Simulation summary

Compound & Space group & System & Theory & Remark & Result & experiment \\
\hline
Sr₂HfNbO₆ (strontium hafnium niobium oxide) & P4/mmm & - & PBE & - & cell volume per atom 13.8 Å³/atom & - \\
HfSeTe & - & 2D form & PW91 & - & density of states within about 0.2 eV of the Fermi energy 0.231 states/eV per atom & - \\
ordered Sn₀.₇₅Ge₀.₂₅O₂ & C2/m & -2.4% strain along the [010] axis, no transverse cell relaxation & PBE0@PBE & - & calculated smallest direct gap 3.805 eV & - \\
Ti & Fm3̄m & - & r2SCAN & - & cell volume per atom 17.4 Å³/atom & Ti (P63/mmc): volume = 17.66 Å³/atom (diffraction) \\
TaVO₂Se₂ & Cmmm & - & LDA & - & density of states within about 0.4 eV of the Fermi energy 0.579 states/eV per atom; maximum spin magnetic moment on a single atom 0.954 Bohr magnetons & - \\
GeTaVS6 & - & sheet, +6% uniaxial strain in its plane, at right angles to a shortest lattice vector, other dimensions held & SCAN & - & conduction band minimum below the vacuum level 5.55 eV & - \\
ordered Cd₀.₅Zn₀.₅Te & P3m1 & under biaxial strain of -2.4% in the (0001) plane & PBE & - & strain perpendicular to the (0001) plane 1.514 % & - \\
Pt₃Co₂Al₅ intermetallic & C2/m & - & rSCAN & - & calculated bandgap energy 0.00 eV & - \\
MnZn & Pm-3m & - & PBEsol & not the ground state & magnetization M 1.48 Bohr magnetons per atom & - \\
Ta2Nb3CN4 & Cm & - & PBEsol & - & cell volume per atom 10.7 Å³/atom & - \\
Co₂HfWO₈ (cobalt hafnium tungsten oxide) & Amm2 & - & PET-OMat-S (machine-learned potential) & not the ground state & Voigt–Reuss–Hill shear modulus 25.97 GPa; VRH-averaged elastic modulus E 66.44 GPa & - \\
Ti₃Al₃C₅ (titanium aluminum carbide) & P6₃/mmc & under biaxial strain of +2% in the (0001) plane & PBEsol & - & cell volume per atom 10.9 Å³/atom & - \\